Calculated properties

NaAlSi2O6 (P43212) | r2SCAN | total magnetic moment per atom: 0.00 μB per atom
NaBiTi2O6 (NBT) (Pmm2) | r2SCAN | calculated direct band gap: 3.44 eV; vs experiment: Na0.5Bi0.5TiO3 (alloy, R3c): optical gap = 3.03 eV (ceramic, direct-gap Tauc plot, UV-visible Tauc plot)
CrTiO3 (Pna21) | r2SCAN+U | calculated bandgap energy: 1.37 eV
BiAlTe (R-3m) | HSE06+D3 | total magnetic moment per atom: 0.00 μB per atom
Li2Ge2O5 (lithium digermanate) (Pmn21) | r2SCAN | atomic volume: 10.4 A^3/atom
NaMgBN2 (P4/nmm) | r2SCAN | ΔH_f: -0.81 eV/atom
TlBaLaF6 (P-6) | r2SCAN | theoretical density: 6.45 g/cm³ | energy of cohesion: 5.30 eV/atom
RbPtTl (P4/nmm) | anisotropic Eliashberg theory in r2SCAN | r2SCAN superconducting critical temperature from the anisotropic Eliashberg equations: 0.0 K
InSiHS (P21/m) | DD-RSH-CAM with spin-orbit coupling | calculated bandgap energy: 1.90 eV
PtP2H2 (Pbca) | r2SCAN+rVV10 | atomic volume: 13.3 A^3/atom
KAg2PS4 (I-42m) | r2SCAN | theoretical density: 3.79 g/cm³ | energy above the lowest-energy combination of other phases: -19 meV per atom | energy of cohesion: 3.32 eV/atom
NaMgP (P4/nmm) | HSE06 | calculated bandgap energy: 2.43 eV
Zn(IO3)2 (zinc iodate) (P3) | r2SCAN+rVV10 | atomic volume: 13.8 A^3/atom
CaCd2P2 (P-3m1) | r2SCAN+rVV10 | theoretical density: 4.91 g/cm³ | energy above the lowest-energy combination of other phases: -111 meV per atom | energy of cohesion: 3.11 eV/atom; vs experiment: density = 4.87 g/cm³ (CaAl2Si2 type, X-ray density, X-ray diffraction)
α-lanthanum metaborate | r2SCAN+rVV10, harmonic | min ω_opt(Γ) (r2SCAN, < 0 if imaginary): 109 cm^-1 | highest zone-centre mode frequency from r²SCAN, neglecting LO–TO splitting: 1424 cm^-1 | softest cell-doubling zone-boundary phonon in r2SCAN (imaginary frequencies given as negative): 58 cm^-1 | largest-magnitude imaginary frequency in the r2SCAN phonon spectrum (shown as negative, 0 if none): 0 cm^-1 | ω_max (r2SCAN): 1559 cm^-1 | r2SCAN phonon frequency averaged over all modes: 597 cm^-1
NaBr (P63/mmc) | r2SCAN | ΔH_f: -1.75 eV/atom; vs experiment: NaBr (Fm-3m): formation enthalpy = -361 kJ/mol (compiled standard enthalpy)
corundum-type dirhodium trioxide | HSE06 | calculated direct band gap: 2.71 eV; vs experiment: Rh2O3 (III, Pbca): band gap = 1.2 eV
zircon-type scandium orthovanadate | PBEsol | total magnetic moment per atom: 0.00 μB per atom
ScZn2Ge (P4/mmm) | isotropic Eliashberg theory in r2SCAN | isotropic Migdal–Eliashberg critical temperature: 0.0 K
Ga2SbP (P-4m2) | HSE06 (remark: without LO-TO splitting) | highest optical phonon frequency at Γ: 331 cm^-1
NaAlTe2 (I-42d) | r2SCAN | atomic volume: 33.9 A^3/atom
BaIn4Sn4 (I4/mmm) | r2SCAN+rVV10 | atomic volume: 29.3 A^3/atom
LiSbO2 (C2/c) | r2SCAN+rVV10 | ε(0): 9.0
Li2TiTeO6 (R3) | DD-r2SCANH with spin-orbit coupling | E_g^dir − E_g (DD-r2SCANH): 0.42 eV
AsTeI (R3m) | HSE06+D3 | electronic dielectric constant: 14.63 | min ω_opt(Γ): 78 cm^-1 | highest optical phonon frequency for q → 0 including the nonanalytic term: 239 cm^-1
HgWO4 (mercuric tungstate) (P2/c) | r2SCAN, averaged at 300 K | mean hole effective mass m_h*: 1.14 m_0
Hg6Nb6O19Se2 (I41/amd) | r2SCAN | ΔH_f: -1.98 eV/atom
AcNiGe3 (I4mm) | r2SCAN | total magnetic moment per atom: 0.00 μB per atom
SmBiO2S (P3m1) | r2SCAN | electron effective mass in the lightest direction: 0.55 m_0 | largest principal value of the conduction-band effective mass tensor: 0.69 m_0 | electron density-of-states effective mass: 1.87 m_0 | splitting between the lowest and next conduction bands at the conduction band minimum: 1.89 eV | minimum energy separation to the next conduction band for states near the CBM: 1.60 eV | minimum eigenvalue of the hole effective-mass tensor: 0.40 m_0
B3 beryllium monosulfide | HSE06 | calculated direct band gap: 6.80 eV
PtAlGe (F-43m) | r2SCAN | ΔH_f: -0.69 eV/atom
Li2TaH5 (R-3m) | r2SCAN | theoretical density: 5.18 g/cm³ | energy above the lowest-energy combination of other phases: 36 meV per atom | energy of cohesion: 3.14 eV/atom | total density of states (TDOS) at E_F: 0.12 per eV per atom